First-principles data

* cubic nickel chromite (space group Fd3̄m): vdW-DF2 spin moment at the Ni site 1.31 μ_B, spin moment at the Cr site 2.34 μ_B [expt.: NiCr2O4 (Fddd): ordered moment 1.83 μB (for Ni, 2 K, neutron powder diffraction), ordered moment 1.49 μB (for Cr, 2 K, neutron powder diffraction)]
* tetragonal trinickel phosphide (space group I4̄): DFT (PBE) spin moment at the Ni site 0.00 μ_B